Computed values

crystal	symmetry	system	method	remark	calculated minimum direct energy gap [eV]	expt.
3C-silicon carbide	-	-	revPBE	-	4.542	smallest direct gap = 6.0 eV (cubic, 300 K)
rhombohedral Ru4GeSi3	R3	+2.4% equibiaxial strain in (11-20)	GW (G₀W₀@PBE)	doubtful: the step to a band edge, which was taken from another method's bands, may not hold here	0.252	-
rhombohedral Hf3Si3N8	R3	-	GGA-PBEsol	-	2.711	-
B1 lithium chloride	-	at a pressure of 12 GPa	HSE	-	9.115	LiCl (Fm-3m) at ambient pressure: optical gap = 8.6 eV (lowest absorption peak)